Relaxed structures from a DFT study of interstitial Ru in InP (F-43m)

They can include metastable forms and reference structures, such as a clean host or a free molecule. Learned potentials proposed many of the starting structures, and made any amorphous part.

A periodic cell (In27P27Ru, charge +4, atomic moments summing to 1.6 μB), relaxed in r2SCAN+rVV10 with forces of up to 0.13 eV/Å left:
55
Lattice="-8.8286 0 8.8286 0 8.8286 8.8286 -8.8286 8.8286 0" pbc="T T T"
In -2.95 2.95 0.001
In -0.099 0.183 0.098
In -5.864 5.872 0.135
In -2.853 0.183 2.846
In -5.893 2.996 2.946
In -8.829 5.893 2.949
In -5.897 8.745 2.941
In -2.957 5.862 2.953
P -4.418 4.414 4.419
P -7.36 7.313 4.417
P -10.263 10.324 4.489
In -5.894 0.304 5.881
In -8.833 2.997 5.886
In -2.947 2.997 5.893
In -11.641 5.873 5.913
In -5.888 5.872 5.889
In -0.133 5.87 5.861
In -8.838 8.745 5.879
In -2.927 8.735 5.901
In -5.871 11.363 5.905
P -7.358 4.415 7.359
P -4.41 7.308 7.363
P -10.313 7.351 7.401
P -7.409 10.151 7.425
P -13.194 10.353 7.412
P -10.282 13.224 7.396
In -5.883 2.998 8.829
In -8.824 5.865 8.819
In -2.941 5.891 8.832
In -5.871 8.735 8.846
In -11.76 8.843 8.848
In -8.813 11.733 8.82
P -10.309 4.422 10.294
P -13.204 7.349 10.294
P -7.403 7.345 10.315
P -16.114 10.323 10.342
P -10.303 10.314 10.299
P -4.486 10.323 10.266
P -13.207 13.225 10.32
P -7.395 13.228 10.29
P -10.299 16.184 10.306
In -5.916 5.869 11.64
In -8.847 2.952 11.753
In -8.851 8.845 11.752
In -11.784 11.733 11.787
P -10.287 7.343 13.199
P -13.179 10.152 13.194
P -7.419 10.358 13.188
P -10.317 13.226 13.21
P -13.299 16.169 13.311
P -15.927 13.25 13.508
Ru -14.733 14.95 14.7
P -13.482 13.275 15.95
P -10.339 10.322 16.12
P -16.122 16.17 16.132

A periodic cell (In27P27Ru, atomic moments summing to 1.7 μB), relaxed in r2SCAN+rVV10 with forces of up to 0.26 eV/Å left:
55
Lattice="-8.8286 0 8.8286 0 8.8286 8.8286 -8.8286 8.8286 0" pbc="T T T"
In -5.933 5.916 0.102
In -2.953 0.067 2.904
In -5.896 8.823 2.945
In -5.875 2.935 2.96
In -2.935 5.877 2.963
P -4.4 4.393 4.434
P -7.351 7.335 4.422
P -10.286 10.3 4.413
In -11.659 5.907 5.849
In -8.811 2.931 5.901
In -5.878 5.871 5.899
In -0.054 5.908 5.931
In -8.829 8.823 5.878
In -2.943 8.815 5.903
In -11.766 11.743 5.901
In -5.9 11.682 5.872
P -7.34 4.39 7.378
P -4.401 7.33 7.375
P -10.263 7.35 7.385
P -13.246 10.257 7.356
P -7.356 10.265 7.376
P -10.3 13.21 7.376
In -8.886 0.078 8.832
In -8.807 5.875 8.845
In -11.768 8.812 8.832
In -5.873 8.814 8.836
In -14.701 11.741 8.841
In -8.822 11.752 8.839
In -11.754 14.701 8.849
P -10.318 4.42 10.286
P -7.34 7.348 10.306
P -13.222 7.352 10.333
P -16.194 10.303 10.321
P -10.283 10.262 10.315
P -4.423 10.335 10.262
P -13.224 13.208 10.304
P -7.365 13.204 10.333
P -10.302 16.197 10.308
In -5.841 5.902 11.726
In -8.852 2.982 11.756
In -8.808 8.805 11.796
In -11.759 11.75 11.777
In -8.834 14.718 11.766
P -13.226 10.267 13.244
P -10.263 13.2 13.236
P -13.129 16.172 13.227
P -10.304 7.351 13.261
P -7.349 10.292 13.251
P -16.17 13.191 13.261
Ru -14.915 14.899 14.525
In -5.907 8.833 14.705
P -13.342 13.36 16.088
P -10.349 10.343 16.18
P -16.222 16.185 16.306
In -11.843 11.877 17.597

A periodic cell (In27P27Ru, charge -2), relaxed in r2SCAN+rVV10:
55
Lattice="-8.8286 0 8.8286 0 8.8286 8.8286 -8.8286 8.8286 0" pbc="T T T"
In -0.106 0.115 0.099
In -2.979 0.017 2.977
In -8.824 11.841 3.036
P -4.411 4.395 4.421
P -7.35 7.356 4.412
P -10.304 10.295 4.44
In -5.88 5.88 5.887
In -8.825 8.832 5.901
In -11.788 11.741 5.916
P -10.29 7.313 7.325
P -13.273 10.228 7.34
P -7.324 10.318 7.321
P -10.274 13.23 7.337
P -7.355 4.396 7.361
P -4.405 7.36 7.354
In -8.84 5.878 8.85
In -11.767 8.789 8.802
In -5.892 8.847 8.826
In -14.719 11.72 8.808
In -8.812 11.765 8.816
In -11.729 14.715 8.791
P -13.169 13.169 10.203
P -10.309 4.391 10.309
P -13.246 7.342 10.298
P -7.314 7.322 10.287
P -10.258 10.236 10.273
P -4.423 10.306 10.302
P -7.347 13.222 10.305
P -10.34 16.182 10.345
P -16.202 10.349 10.364
In -14.706 8.824 11.75
In -11.735 11.739 11.738
In -14.588 14.647 11.652
In -8.805 14.712 11.747
In -11.755 5.891 11.774
In -8.788 8.785 11.78
In -5.907 11.734 11.798
P -13.202 10.256 13.207
P -10.22 13.178 13.191
P -16.164 13.319 13.208
P -13.227 16.202 13.208
P -10.272 7.336 13.268
P -7.331 10.229 13.29
Ru -14.376 14.417 14.35
In -14.664 11.741 14.638
In -11.684 14.656 14.606
In -11.741 8.824 14.709
In -8.809 11.724 14.722
In -17.557 14.725 14.746
In -14.738 17.476 14.75
P -10.368 10.361 16.207
P -13.272 13.33 16.16
P -16.323 16.282 16.346
In -11.881 11.873 17.631
In -14.748 14.73 17.617

A periodic cell (In27P27Ru, charge -1, atomic moments summing to 0.8 μB), relaxed in r2SCAN+rVV10 with forces of up to 0.11 eV/Å left:
55
Lattice="-8.8286 0 8.8286 0 8.8286 8.8286 -8.8286 8.8286 0" pbc="T T T"
P -4.387 4.382 4.384
P -7.333 7.318 4.39
P -10.246 10.275 4.374
In -5.859 5.857 5.863
In -11.52 6.003 5.855
In -8.81 8.797 5.859
In -2.912 8.765 5.871
In -5.976 11.478 5.946
In -11.741 11.739 5.85
P -7.334 4.394 7.347
P -13.215 10.258 7.307
P -10.249 13.205 7.3
P -4.396 7.315 7.356
P -10.262 7.429 7.437
P -7.45 10.207 7.467
In -8.821 5.854 8.815
In -5.855 8.789 8.846
In -14.683 11.72 8.771
In -11.71 14.668 8.765
In -11.72 8.939 8.923
In -8.926 11.729 8.919
P -13.206 7.31 10.242
P -13.235 13.234 10.185
P -7.29 13.193 10.233
P -10.231 16.125 10.245
P -10.267 4.356 10.277
P -7.446 7.41 10.278
P -16.146 10.256 10.263
P -4.354 10.255 10.281
P -10.491 10.506 10.477
In -5.883 5.939 11.545
In -11.744 5.856 11.731
In -14.691 8.747 11.705
In -8.943 8.936 11.71
In -5.85 11.732 11.737
In -8.731 14.667 11.695
In -11.693 17.585 11.73
In -17.562 11.774 11.754
In -12.411 12.391 12.457
P -10.281 7.327 13.204
P -7.334 10.271 13.203
P -10.149 13.269 13.24
P -13.243 16.166 13.179
P -13.294 10.139 13.27
P -16.097 13.218 13.267
Ru -13.967 13.985 14.093
In -8.795 5.861 14.647
In -5.854 8.804 14.65
In -8.773 11.735 14.692
P -10.263 10.256 16.143
P -13.248 13.155 16.116
P -16.144 16.149 16.138
In -11.739 11.745 17.598
In -14.651 14.663 17.582
In -17.61 17.627 17.605

A periodic cell (In27P27Ru, charge +1, atomic moments summing to 2.4 μB), relaxed in r2SCAN+rVV10 with forces of up to 0.31 eV/Å left:
55
Lattice="-8.8286 0 8.8286 0 8.8286 8.8286 -8.8286 8.8286 0" pbc="T T T"
In -5.944 5.875 0.075
In -2.91 0.141 2.904
In -5.89 2.958 2.945
In -2.947 5.871 2.946
In -5.9 8.785 2.929
P -4.415 4.403 4.421
P -7.367 7.327 4.411
P -10.258 10.341 4.443
In -11.699 5.874 5.834
In -5.901 0.122 5.876
In -8.828 2.956 5.887
In -2.946 2.955 5.895
In -5.888 5.877 5.888
In -0.068 5.879 5.938
In -8.848 8.786 5.879
In -2.922 8.782 5.902
In -5.878 11.538 5.899
P -7.355 4.404 7.362
P -10.308 7.322 7.362
P -4.407 7.327 7.369
P -7.388 10.201 7.399
P -13.231 10.301 7.372
P -10.305 13.21 7.397
In -5.879 2.955 8.829
In -8.828 5.871 8.831
In -11.786 8.796 8.819
In -8.834 11.725 8.837
In -8.871 0.143 8.867
In -5.873 8.782 8.856
In -11.752 14.728 8.852
P -10.306 4.407 10.299
P -13.245 7.323 10.295
P -7.357 7.32 10.316
P -10.304 10.239 10.299
P -16.16 10.342 10.346
P -4.439 10.342 10.263
P -13.205 13.21 10.299
P -7.397 13.207 10.313
P -10.3 16.233 10.303
In -5.835 5.878 11.71
In -8.798 3.014 11.805
In -8.823 8.798 11.779
In -11.767 11.722 11.769
In -8.853 14.727 11.754
P -10.29 7.322 13.244
P -13.208 10.201 13.217
P -7.381 10.314 13.221
P -10.292 13.204 13.21
P -13.163 16.2 13.192
P -16.043 13.251 13.392
Ru -14.735 15.011 14.696
P -13.381 13.281 16.054
P -10.342 10.342 16.164
P -16.245 16.201 16.265
In -11.823 11.843 17.609

A periodic cell (In27P27Ru, charge +1, atomic moments summing to 2.3 μB), relaxed in r2SCAN+rVV10 with forces of up to 0.11 eV/Å left:
55
Lattice="-8.8286 0 8.8286 0 8.8286 8.8286 -8.8286 8.8286 0" pbc="T T T"
In -0.06 0.02 0.062
In -5.948 5.897 0.138
In -2.864 0.135 2.852
In -5.881 2.91 2.974
In -8.825 5.883 2.977
In -2.948 5.873 2.954
In -5.891 8.821 2.958
P -4.412 4.392 4.419
P -7.351 7.349 4.429
P -10.248 10.35 4.414
In -11.566 5.86 5.841
In -5.88 5.868 5.882
In -8.809 8.847 5.874
In -2.948 8.815 5.891
In -11.798 11.739 5.885
In -5.866 11.701 5.868
In -0.123 5.891 5.956
P -7.338 4.377 7.344
P -13.245 10.202 7.316
P -4.422 7.347 7.353
P -10.257 7.37 7.364
P -7.366 10.322 7.366
P -10.359 13.195 7.392
In -11.753 2.998 8.767
In -8.799 5.87 8.801
In -2.969 5.881 8.824
In -11.77 8.808 8.835
In -5.877 8.844 8.803
In -14.71 11.691 8.764
In -8.845 11.779 8.851
P -4.419 10.353 10.242
P -13.221 13.141 10.227
P -10.293 4.44 10.285
P -13.235 7.36 10.332
P -7.357 7.367 10.26
P -16.172 10.293 10.309
P -10.287 10.259 10.302
P -10.327 16.143 10.331
P -7.388 13.198 10.368
In -5.835 5.851 11.559
In -8.779 2.997 11.74
In -8.822 8.804 11.778
In -11.758 11.751 11.766
P -10.317 7.353 13.243
P -13.227 10.28 13.237
P -10.225 13.144 13.235
P -13.142 16.214 13.151
P -7.304 10.2 13.256
P -16.203 13.352 13.327
Ru -14.296 14.537 14.272
In -8.76 11.691 14.715
In -14.756 17.518 14.769
P -10.305 10.293 16.177
P -13.332 13.367 16.196
P -16.271 16.146 16.281

A periodic cell (In27P27Ru, charge +3, atomic moments summing to 2.4 μB), relaxed in r2SCAN+rVV10 with forces of up to 0.14 eV/Å left:
55
Lattice="-8.8286 0 8.8286 0 8.8286 8.8286 -8.8286 8.8286 0" pbc="T T T"
In -2.942 0.09 2.955
In -8.892 6.049 3.013
In -5.897 3.015 3.117
P -4.374 4.474 4.447
P -7.32 7.412 4.444
P -10.297 10.365 4.423
In -11.709 6.043 5.828
In -5.867 0.053 5.916
In -8.803 2.995 5.913
In -2.946 2.972 5.911
In -5.889 5.913 5.905
In -8.834 8.908 5.879
P -4.379 7.368 7.338
P -10.309 13.307 7.337
P -7.343 4.449 7.375
P -10.274 7.413 7.395
P -13.241 10.341 7.377
P -7.261 10.383 7.451
In -11.602 3.008 8.82
In -5.88 2.989 8.841
In -8.813 5.915 8.828
In -2.945 5.917 8.847
In -14.711 6.07 8.839
In -5.876 8.699 8.833
In -11.78 8.884 8.83
Ru -5.885 11.878 8.828
In -8.801 0.052 8.853
In -8.975 11.844 8.851
P -4.498 10.397 10.216
P -10.27 4.471 10.339
P -13.212 7.398 10.334
P -7.37 7.368 10.332
P -16.171 10.342 10.307
P -10.308 10.314 10.329
P -7.323 13.212 10.298
P -13.24 13.279 10.303
P -10.318 16.249 10.282
In -8.81 2.972 11.773
In -11.749 5.935 11.793
In -5.867 5.916 11.77
In -14.717 8.883 11.765
In -8.82 8.869 11.78
In -11.78 11.828 11.762
P -10.294 7.412 13.248
P -13.214 10.313 13.232
P -16.206 13.306 13.232
P -13.265 16.246 13.231
P -7.367 10.308 13.274
P -10.29 13.252 13.254
In -14.689 11.847 14.564
In -8.838 5.942 14.704
In -11.76 8.871 14.719
P -10.266 10.307 16.177
P -13.244 13.213 16.223
P -16.202 16.226 16.173

A periodic cell (In27P27Ru, charge +1, atomic moments summing to 2.4 μB), relaxed in r2SCAN+rVV10 with forces of up to 0.24 eV/Å left:
55
Lattice="-8.8286 0 8.8286 0 8.8286 8.8286 -8.8286 8.8286 0" pbc="T T T"
In -0.029 0.036 0.013
In -5.93 5.952 0.049
In -2.913 2.89 0.067
In -0.045 2.9 2.932
In -8.811 5.884 2.944
In -11.767 8.825 2.944
In -5.893 8.803 2.945
In -5.879 2.964 2.95
In -2.949 5.876 2.951
P -4.408 4.407 4.427
P -7.352 7.337 4.423
P -10.308 10.268 4.444
In -5.912 11.585 5.846
In -5.878 0.118 5.89
In -8.827 2.958 5.9
In -11.662 5.917 5.862
In -5.883 5.881 5.898
In -0.028 5.898 5.892
In -8.818 8.807 5.896
In -2.934 8.794 5.896
In -11.768 11.783 5.898
P -7.354 4.409 7.369
P -4.406 7.334 7.367
P -10.286 7.362 7.39
P -7.361 10.248 7.396
P -13.221 10.326 7.391
P -10.282 13.232 7.358
In -5.894 2.954 8.844
In -8.824 5.874 8.845
In -11.768 8.844 8.845
In -8.818 11.779 8.831
In -11.759 14.708 8.826
In -5.879 8.789 8.852
P -10.302 4.404 10.312
P -7.374 7.348 10.325
P -13.229 7.358 10.306
P -16.178 10.287 10.313
P -10.292 10.309 10.303
P -4.432 10.267 10.324
P -13.228 13.232 10.296
P -7.348 13.24 10.294
P -10.295 16.164 10.306
In -5.872 5.878 11.724
In -8.836 8.848 11.782
In -11.772 11.777 11.779
P -10.296 7.346 13.229
P -13.209 10.238 13.22
P -7.372 10.332 13.228
P -16.185 13.188 13.248
P -10.282 13.231 13.232
P -13.28 16.181 13.301
Ru -14.513 14.323 14.742
P -10.313 10.296 16.173
P -16.185 16.233 16.161
P -13.194 13.247 16.254

A periodic cell (In27P27Ru, charge +3, net moment 3 μB), relaxed in HSE06 with forces of up to 0.16 eV/Å left:
55
Lattice="-8.8286 0 8.8286 0 8.8286 8.8286 -8.8286 8.8286 0" pbc="T T T"
In -0.079 0.154 0.084
In -5.876 5.873 0.111
In -2.865 0.153 2.865
In -5.885 2.984 2.939
In -2.952 5.864 2.948
In -5.897 8.767 2.944
In -8.822 5.885 2.955
P -4.416 4.41 4.417
P -7.357 7.322 4.421
P -10.266 10.319 4.464
In -5.891 0.282 5.884
In -8.838 2.984 5.89
In -2.94 2.984 5.885
In -11.67 5.873 5.9
In -5.888 5.868 5.888
In -0.109 5.876 5.882
In -8.834 8.767 5.881
In -2.936 8.759 5.898
In -5.881 11.471 5.894
P -7.36 4.41 7.36
P -10.306 7.346 7.386
P -4.414 7.317 7.36
P -7.396 10.188 7.407
P -13.197 10.348 7.408
P -10.288 13.22 7.391
In -11.785 2.962 8.822
In -5.891 2.985 8.835
In -8.829 5.865 8.823
In -2.949 5.883 8.825
In -11.764 8.825 8.842
In -5.877 8.759 8.837
In -8.821 11.733 8.827
P -10.305 4.412 10.299
P -13.218 7.347 10.301
P -7.389 7.341 10.307
P -16.139 10.319 10.339
P -10.303 10.294 10.303
P -4.464 10.314 10.27
P -13.212 13.22 10.314
P -7.388 13.225 10.293
P -10.299 16.167 10.305
In -5.892 5.876 11.663
In -8.823 2.975 11.778
In -8.844 8.825 11.76
In -11.778 11.734 11.783
P -10.296 7.34 13.215
P -13.197 10.188 13.207
P -7.411 10.351 13.193
P -10.313 13.226 13.217
P -13.288 16.188 13.293
P -16.028 13.221 13.404
Ru -14.732 14.943 14.702
P -13.393 13.235 16.042
P -10.333 10.315 16.142
P -16.139 16.187 16.147

A periodic cell (In27P27Ru, charge +2), relaxed in HSE06:
55
Lattice="-8.8286 0 8.8286 0 8.8286 8.8286 -8.8286 8.8286 0" pbc="T T T"
In -0.015 0.017 0.021
In -2.869 2.875 0.078
In -5.796 5.801 0.118
In -2.927 0.015 2.933
In -5.871 2.967 2.941
In -2.969 5.863 2.941
In -8.799 5.874 2.977
In -5.874 8.809 2.977
P -4.412 4.404 4.426
P -7.344 7.346 4.434
P -10.283 10.286 4.451
In -5.971 0.192 5.807
In -0.211 5.962 5.828
In -2.959 2.939 5.887
In -8.835 2.968 5.903
In -5.882 5.88 5.893
In -8.8 8.81 5.904
In -2.965 8.832 5.909
In -11.66 5.799 5.982
In -5.77 11.672 6.006
P -7.351 4.406 7.362
P -4.413 7.343 7.362
P -10.28 7.366 7.382
P -13.253 10.276 7.353
P -7.358 10.282 7.383
P -10.303 13.233 7.353
In -5.89 2.94 8.815
In -8.836 5.863 8.806
In -2.955 5.879 8.819
In -11.774 8.817 8.831
In -5.865 8.833 8.81
In -8.814 11.776 8.828
P -7.427 7.419 10.226
P -10.269 4.415 10.336
P -13.222 7.367 10.325
P -16.152 10.285 10.32
P -10.335 10.336 10.272
P -4.423 10.271 10.332
P -13.252 13.235 10.3
P -7.366 13.221 10.322
P -10.291 16.138 10.313
In -5.949 5.962 11.562
In -8.87 8.862 11.734
In -17.649 11.78 11.78
In -11.779 11.778 11.791
P -10.376 7.418 13.176
P -13.222 10.28 13.246
P -7.431 10.369 13.172
P -10.283 13.223 13.238
P -16.014 13.227 13.42
P -13.241 16.02 13.386
Ru -15.121 15.109 14.31
P -10.273 10.271 16.179
P -16.048 16.019 16.19
P -13.163 13.183 16.272

A periodic cell (In27P27Ru, charge +1, net moment 3 μB), relaxed in HSE06 with forces of up to 0.10 eV/Å left:
55
Lattice="-8.8286 0 8.8286 0 8.8286 8.8286 -8.8286 8.8286 0" pbc="T T T"
Ru -6.068 5.918 2.574
In -0.012 2.942 2.944
P -4.445 4.438 4.426
P -7.279 7.265 4.414
P -10.305 10.284 4.404
In -8.83 2.939 5.891
In -8.839 8.807 5.853
In -2.936 8.827 5.902
In -11.766 11.773 5.884
In -5.897 11.752 5.86
In -5.867 5.865 6.016
P -10.291 7.307 7.322
P -13.256 10.294 7.337
P -7.347 10.252 7.325
P -10.301 13.247 7.344
P -7.374 4.378 7.395
P -4.383 7.363 7.397
In -11.741 8.841 8.747
In -8.859 11.723 8.748
In -8.835 5.876 8.844
In -5.891 8.82 8.842
In -14.706 11.757 8.839
In -2.964 11.777 8.835
In -11.765 14.694 8.846
P -10.31 4.4 10.3
P -7.363 7.345 10.3
P -13.201 7.358 10.307
P -16.203 10.302 10.296
P -10.298 10.273 10.276
P -4.426 10.297 10.301
P -13.241 13.224 10.304
P -7.391 13.179 10.293
P -10.316 16.201 10.293
In -11.77 11.747 11.746
In -11.72 5.879 11.795
In -5.892 5.875 11.761
In -8.834 8.818 11.76
In -2.964 8.831 11.768
In -14.721 8.898 11.765
In -5.881 11.721 11.804
In -8.936 14.722 11.777
P -13.224 10.286 13.246
P -7.38 10.287 13.244
P -16.186 13.227 13.231
P -10.318 13.206 13.243
P -13.251 16.172 13.227
P -10.294 7.364 13.259
In -8.827 5.872 14.69
In -5.884 8.834 14.678
In -11.793 14.695 14.685
P -16.221 16.221 16.133
P -10.309 10.31 16.198
P -13.254 13.216 16.159
In -14.708 14.776 17.496
In -8.837 8.837 17.654

A periodic cell (In27P27Ru, charge -1, net moment 1 μB), relaxed in HSE06:
55
Lattice="-8.8286 0 8.8286 0 8.8286 8.8286 -8.8286 8.8286 0" pbc="T T T"
In -0.053 0.08 0.05
P -4.412 4.405 4.414
P -7.359 7.352 4.409
P -10.292 10.312 4.406
In -5.831 11.63 5.817
In -8.813 2.92 5.893
In -5.884 5.885 5.881
In -8.849 8.823 5.879
In -11.772 11.759 5.891
In -8.816 14.731 5.93
P -10.306 7.311 7.328
P -7.34 10.259 7.341
P -7.355 4.408 7.36
P -4.408 7.351 7.358
P -13.243 10.283 7.365
P -10.293 13.221 7.363
In -11.836 3.036 8.802
In -8.828 5.893 8.839
In -11.768 8.796 8.807
In -5.885 8.818 8.845
In -8.81 11.746 8.81
In -14.713 11.755 8.817
In -11.746 14.709 8.803
In -5.921 14.728 8.823
P -13.185 13.195 10.238
P -10.303 4.416 10.302
P -13.245 7.344 10.29
P -7.316 7.31 10.321
P -10.27 10.248 10.283
P -16.192 10.342 10.338
P -4.414 10.313 10.288
P -7.361 13.22 10.295
P -10.313 16.18 10.312
In -14.722 8.809 11.741
In -14.59 14.673 11.708
In -8.805 14.71 11.744
In -8.8 3.028 11.818
In -11.766 5.895 11.772
In -8.799 8.794 11.78
In -2.954 8.836 11.766
In -11.749 11.742 11.753
In -5.893 11.759 11.776
P -13.191 10.21 13.193
P -10.228 13.191 13.19
P -10.285 7.343 13.256
P -7.352 10.279 13.256
P -13.239 16.271 13.286
P -16.188 13.256 13.351
Ru -14.325 14.319 14.316
In -11.69 14.668 14.601
In -11.74 8.812 14.724
In -14.738 17.634 14.752
P -10.344 10.347 16.201
P -13.345 13.274 16.166
P -16.256 16.253 16.267

A periodic cell (In27P27Ru, charge +4, net moment 2 μB), relaxed in HSE06:
55
Lattice="-8.8286 0 8.8286 0 8.8286 8.8286 -8.8286 8.8286 0" pbc="T T T"
In -0.133 0.166 0.118
In -2.922 2.973 0.052
In -5.904 5.902 0.231
In -2.854 0.164 2.839
In -0.066 2.938 2.897
In -5.887 2.965 2.988
In -8.813 5.899 2.985
In -2.973 5.882 2.982
In -5.906 8.81 2.982
P -4.431 4.424 4.437
P -7.36 7.352 4.439
P -10.294 10.319 4.475
In -5.899 0.184 5.899
In -8.812 2.966 5.909
In -2.984 2.969 5.894
In -11.574 5.899 5.895
In -5.897 5.891 5.901
In -0.227 5.915 5.904
In -8.817 8.81 5.893
In -2.98 8.819 5.909
In -5.892 11.59 5.904
P -7.362 4.424 7.365
P -10.284 7.389 7.407
P -4.435 7.358 7.363
P -13.224 10.31 7.403
P -7.397 10.281 7.395
P -10.336 13.212 7.401
In -5.906 2.969 8.811
In -8.819 5.881 8.822
In -2.982 5.903 8.812
In -5.888 8.821 8.817
In -8.844 11.769 8.85
In -11.766 8.843 8.86
P -10.309 4.465 10.318
P -13.216 7.391 10.346
P -7.407 7.402 10.282
P -16.152 10.317 10.329
P -10.316 10.319 10.312
P -4.467 10.332 10.29
P -13.225 13.212 10.285
P -7.396 13.207 10.349
P -10.312 16.148 10.316
In -5.893 5.915 11.563
In -8.859 8.854 11.765
In -11.778 11.77 11.782
P -10.339 7.403 13.22
P -13.23 10.278 13.228
P -7.398 10.31 13.229
P -10.28 13.209 13.23
P -16.092 13.324 13.362
P -13.332 16.03 13.351
Ru -14.739 14.728 14.714
P -13.355 13.313 16.101
P -16.099 16.029 16.125
P -10.339 10.334 16.158

A periodic cell (In27P27Ru, charge -2), relaxed in HSE06 with forces of up to 0.10 eV/Å left:
55
Lattice="-8.8286 0 8.8286 0 8.8286 8.8286 -8.8286 8.8286 0" pbc="T T T"
P -4.373 4.386 4.382
P -7.343 7.309 4.385
P -10.268 10.259 4.373
In -11.579 5.925 5.898
In -5.858 5.857 5.867
In -8.822 8.79 5.859
In -11.727 11.739 5.863
In -6 11.534 5.972
P -13.197 10.261 7.331
P -10.214 13.201 7.301
P -7.346 4.398 7.351
P -4.381 7.317 7.352
P -10.272 7.415 7.412
P -7.447 10.208 7.451
In -8.824 5.877 8.836
In -5.845 8.809 8.832
In -14.671 11.741 8.783
In -11.693 14.658 8.759
In -11.678 8.94 8.926
In -8.926 11.698 8.928
P -13.184 7.329 10.246
P -13.212 13.245 10.187
P -7.298 13.197 10.219
P -10.26 4.345 10.281
P -7.404 7.428 10.274
P -16.132 10.248 10.26
P -4.351 10.268 10.282
P -10.245 16.139 10.252
P -10.501 10.521 10.496
In -5.887 5.93 11.569
In -11.718 5.865 11.726
In -14.676 8.744 11.721
In -8.928 8.946 11.676
In -5.856 11.741 11.732
In -8.756 14.654 11.697
In -17.567 11.739 11.762
In -11.751 17.565 11.761
In -12.497 12.392 12.493
P -16.144 13.275 13.127
P -10.249 7.342 13.191
P -7.333 10.268 13.199
P -10.194 13.25 13.217
P -13.231 16.134 13.224
P -13.315 10.124 13.306
Ru -14.095 13.877 14.093
In -17.589 14.678 14.619
In -11.727 8.76 14.682
In -8.786 11.748 14.672
In -14.658 17.638 14.65
P -10.258 10.257 16.139
P -13.143 13.252 16.138
P -16.129 16.147 16.132
In -11.751 11.759 17.577
In -14.619 14.669 17.584
In -17.603 17.621 17.601

A periodic cell (In27P27Ru, charge +2, net moment 2 μB), relaxed in HSE06:
55
Lattice="-8.8286 0 8.8286 0 8.8286 8.8286 -8.8286 8.8286 0" pbc="T T T"
In -2.895 2.884 0.073
In -5.892 2.991 2.932
In -2.98 5.875 2.929
In -2.894 0.108 2.974
In -8.825 5.893 2.974
In -5.884 8.789 2.964
P -4.43 4.423 4.423
P -7.36 7.347 4.438
P -10.253 10.345 4.487
In -5.967 0.271 5.817
In -8.86 2.987 5.909
In -2.968 2.977 5.896
In -5.893 5.888 5.903
In -0.176 5.925 5.888
In -8.833 8.791 5.913
In -2.946 8.805 5.916
In -11.737 5.789 5.956
In -5.832 11.601 5.967
P -7.372 4.423 7.368
P -10.339 7.342 7.365
P -4.419 7.344 7.377
P -7.383 10.244 7.406
P -13.258 10.315 7.368
P -10.324 13.233 7.396
In -5.899 2.978 8.831
In -8.863 5.877 8.819
In -11.803 8.816 8.823
In -5.878 8.807 8.847
In -8.833 11.759 8.84
In -8.829 0.111 8.913
In -2.944 5.921 8.854
In -5.847 14.62 8.882
P -10.284 4.41 10.34
P -13.265 7.341 10.284
P -7.42 7.374 10.274
P -10.349 10.309 10.279
P -4.44 10.282 10.34
P -13.229 13.233 10.306
P -7.395 13.237 10.31
P -10.294 16.201 10.338
P -16.137 10.344 10.372
In -5.906 5.93 11.623
In -8.882 8.841 11.743
In -17.619 11.84 11.83
In -11.787 11.76 11.798
P -10.352 7.371 13.201
P -13.221 10.242 13.245
P -7.458 10.387 13.164
P -10.311 13.233 13.234
P -13.218 16.108 13.289
P -16.022 13.286 13.433
Ru -15.003 15.201 14.468
P -10.285 10.28 16.186
P -13.22 13.135 16.234
P -16.176 16.119 16.238

A periodic cell (In27P27Ru), relaxed in HSE06:
55
Lattice="-8.8286 0 8.8286 0 8.8286 8.8286 -8.8286 8.8286 0" pbc="T T T"
In -0.062 0.09 0.058
In -5.902 8.801 2.907
In -5.892 2.942 2.954
P -4.412 4.411 4.414
P -7.362 7.348 4.407
P -10.294 10.319 4.4
In -5.837 11.556 5.81
In -8.808 2.919 5.902
In -2.95 2.939 5.886
In -5.883 5.886 5.879
In -14.751 8.847 5.946
In -8.854 8.815 5.867
In -2.908 8.804 5.904
In -8.848 14.75 5.966
P -10.304 7.309 7.337
P -7.35 4.41 7.356
P -4.407 7.345 7.359
P -7.35 10.24 7.351
P -13.234 10.294 7.372
P -10.299 13.212 7.369
In -5.894 2.925 8.813
In -11.822 3.052 8.798
In -8.813 5.889 8.833
In -11.771 8.797 8.81
In -5.876 8.806 8.845
In -8.812 11.745 8.814
In -11.747 14.706 8.799
In -5.952 14.748 8.849
P -13.174 13.177 10.231
P -10.307 4.437 10.299
P -13.246 7.343 10.287
P -7.313 7.306 10.331
P -10.262 10.238 10.28
P -16.193 10.346 10.342
P -4.423 10.331 10.275
P -7.366 13.216 10.297
P -10.316 16.173 10.311
In -2.945 8.853 11.73
In -11.74 11.727 11.747
In -14.535 14.698 11.667
In -8.803 14.71 11.745
In -8.801 3.046 11.797
In -11.773 5.903 11.779
In -8.797 8.795 11.788
P -13.179 10.188 13.179
P -10.219 13.175 13.182
P -10.282 7.342 13.257
P -7.352 10.286 13.252
P -13.249 16.257 13.333
P -16.183 13.249 13.426
Ru -14.31 14.273 14.283
In -11.641 14.694 14.563
P -13.407 13.284 16.142
P -10.348 10.351 16.2
P -16.26 16.268 16.27
